Simulation summary

[optPBE-vdW] perovskite cadmium metastannate: theoretical minimum direct band gap = 1.009 eV; vs experimental value: optical gap 3.0 eV (at an unstated temperature)
[vdW-DF2] CuMnO2 in P-1, under uniaxial strain of +1% in the [100] direction: CBM effective mass = 1.14 m_e
[DFT (PBEsol)] Fe6Cu3PdRu2 in P4/mmm: cell volume per atom = 12 Å3/atom
[MACE-MPA-0 (machine-learned potential)] TaWMo2Si2Ge6 in Imm2: lowest zone-centre optic mode frequency (negative when imaginary) = 111.4 cm⁻¹
[hybrid DFT (HSE06)] Ba2PtNiS6 in Fm-3m: DOS near EF (about ±0.2 eV) = 0.665 states/eV per atom
[MACE-MPA-0 (machine-learned potential)] ZrPd2Si3 in I4/mmm: ΔHf = -0.6 eV/atom
[rev-vdW-DF2] Ba6Zn2HgIn3 in Immm: DOS near EF (about ±0.4 eV) = 0.759 states/eV per atom
[WC] RhAgPtAl5 in P3m1 (remark: doubtful: it includes the strain energy of another functional's geometry): ΔHf = -0.5 eV/atom
[r2SCAN+rVV10] La3TaS7 in Cmcm (remark: doubtful: it includes the strain energy of another functional's geometry): ΔHf = -2.1 eV/atom
[hybrid DFT (HSE06)] Bi2MoO6 in Aea2: theoretical Eg = 3.0 eV; vs experimental value: Bi2MoO6 (Aurivillius layered, Pca21): band gap 2.72 eV (powder, 300 K, UV-Vis diffuse reflectance)
[HSEsol] lithium superoxide (LiO2) in Pnnm: theoretical Eg = 0.0 eV
[PBEsol0] BeZnSeTe in R3m: cell volume per atom = 22 Å3/atom
[vdW-DF-cx] Li3BiSe4 in I-42m: theoretical Eg = 0.6 eV
[vdW-DF-C09] RuPt in P4/mmm, +3.38% [001]/[100] shear strain (remark: without LO-TO splitting): maximum zone-center phonon frequency (no LO-TO splitting) = 219 cm⁻¹
[DFT (PBEsol)] SrAuAs in P6_3/mmc, at the lattice parameters of SrAuP: elastic tensor component C44 = 36.35 GPa, Poisson's ratio (Hill) = 0.289, isotropic aggregate VP = 4.118 km s⁻¹, vt (polycrystal) = 2.244 km s⁻¹, θD from elastic constants = 264.0 K
[OFR2] Y5LiIn4 in P4/mmm: theoretical Eg = 0.0 eV
[hybrid DFT (HSE06)] Al3Sc2In2N7 in I4/mmm, -1.5% equibiaxial strain in (001): theoretical minimum direct band gap = 1.877 eV
[SevenNet-0 (machine-learned potential)] Rb3SeO4F in I4/mcm: shear modulus (VRH average) = 12.70 GPa, VRH-averaged elastic modulus E = 32.29 GPa, elastic tensor component C11 = 35.40 GPa, elastic tensor component C12 = 14.16 GPa, elastic tensor component C13 = 18.27 GPa, elastic tensor component C33 = 41.47 GPa
[DD-r2SCANH] Ag3CuS2 in I4_1/a, +0.8% equibiaxial strain in (001): theoretical minimum direct band gap = 2.006 eV, median optical transition energy = 4.895 eV; vs experimental value: unstrained Ag3CuS2 (tetragonal, I41/amd): band gap 1.05 eV (298 K, direct, approximate value)
[DFT (r2SCAN)] Fe4IrAl5 in P4/mmm: net spin moment = 0.3 μ_B/atom
[hybrid DFT (HSE06)] zinc sulfide (ZnS) in P3m1: theoretical minimum direct band gap = 3.305 eV; vs experimental value: ZnS (sphalerite, F-43m): band gap 3.7 eV (0 K)
[DFT (r2SCAN)] InTa3Bi5 in P6/mmm, -1% biaxial strain in the (10-10) plane: theoretical Eg = 0.0 eV
[SevenNet-l3i5 (machine-learned potential)] cobalt distannide (CoSn2) in I4/mcm, -0.8% equibiaxial strain in (100): cell volume per atom = 18 Å3/atom; vs experimental value: unstrained CoSn2 (I4/mcm): volume 18.42 Å³/atom (diffraction)
[HSE06+D3] C2H3P in Cmc2_1: theoretical Eg = 4.7 eV
[rev-vdW-DF2] VSb3Se8 in R-3m: ΔHf = -0.3 eV/atom
[PET-OMat-S (machine-learned potential)] Ta3TiC2Si2 in P3m1: cell volume per atom = 14 Å3/atom
[PET-OMAD-S (machine-learned potential)] Pb4SSeTe2 in Fmmm: bulk elastic modulus = 46 GPa
[G0W0+BSE] Pb2AlTaO6 in P4/mmm, on the lattice of Pb2FeTaO6: spectral reflectance at 589 nm = 19.09 %, index of refraction at 589 nm = 2.552
[HSE06+D3(BJ)] C2H6Mg in P2_1/c: theoretical minimum direct band gap = 3.577 eV, harmonic mean of the directional hole effective masses = 3.175 m_e
[hybrid DFT (HSE06)] MgHg3S4 in R3m, +1% uniaxial strain along [1-100]: unit-cell parameter a = 4.177 Å, c = 40.41 Å, crystal density = 6.201 g/cc, mean NN distance = 2.524 Å, minimum first-shell coordination distance d_min of S = 2.452 Å, longest S bond length in the first coordination shell = 2.569 Å
[DFT (r2SCAN)] Sn4Hg2S3Te3 in Pm: harmonic mean of the directional hole effective masses = 0.390 m_e
[DFT (PBEsol)] DyCuNiGe2 in I-4m2, under uniaxial strain of -4.5% in the [100] direction: net spin moment = 1.0 μ_B/atom